Computed values

O3SnSr (space group P3m1) by MACE-MPA-0 (machine-learned potential) → enthalpy of formation -2.03 eV atom⁻¹
TiMo3Co8 (space group P-4m2) by SCAN → density of states within about 0.4 eV of the Fermi energy 1.138 states/eV per atom, spin polarization near the Fermi level -19.60 %, largest local spin magnetic moment μ_spin 1.571 Bohr magnetons
alpha-cristobalite SiO2 (space group P41212), +1.2% uniaxial strain along [100] by PBEsol → cell volume per atom 15.2 Å³/atom; vs experiment: unstrained SiO2 (P41212): volume = 14.35 Å³/atom (diffraction)
O4TiW (space group I-4m2), -1.5% (001) biaxial strain by rSCAN → cell volume per atom 10.7 Å³/atom
ordered TiTe1.5S0.5, 2D form, constrained to the Mo2Te3S lattice by PBEsol (remark: doubtful) → work function Φ 4.78 eV
siderite (CFeO3) by PBE → density of states within about 0.2 eV of the Fermi energy 0.850 states/eV per atom, spin polarization near the Fermi level -100 %, largest local spin magnetic moment μ_spin 3.595 Bohr magnetons; vs experiment: ordered moment = 5 μB (calcite type, for Fe, neutron diffraction)
InS (space group I4/mcm), uniaxial [110] strain of -1.5% by LDA → avg. transverse strain ε_T 0.444 %
O6TeW (space group P4mm) by LDA → enthalpy of formation -1.80 eV atom⁻¹
Be5CdSe6 (space group P3m1) by GLLB-SC → harmonic mean of the directional hole effective masses 0.588 m₀
ordered Cd0.5Zn0.5O (space group P-4m2) by MACE-MPA-0 (machine-learned potential) → enthalpy of formation -1.33 eV atom⁻¹
AlBN2 (space group P3m1), under biaxial strain of -4.5% in the (0001) plane, other dimensions fixed by PBEsol → avg. NN distance r_NN 1.605 angstrom, shortest center-to-vertex distance in the N coordination polyhedron 1.503 angstrom, distance from N to its farthest first-shell neighbor 1.861 angstrom
Co2Ir (space group C2/c), -1.5% (001) biaxial strain by PBE → distance from Co to its farthest first-shell neighbor 2.581 angstrom, strain perpendicular to the (001) plane 0.851 %
BaSc2SnO6 (space group R32) by PBEsol → cell volume per atom 13.3 Å³/atom
Ba2Hf3O9Sr (space group P4/mmm) by PBEsol → cell volume per atom 14.1 Å³/atom
O6PbSc2Sn (space group R3) by PBE → enthalpy of formation -2.42 eV atom⁻¹
Fe9PdPt2 (space group P4/mmm) by PBE → cell volume per atom 13.0 Å³/atom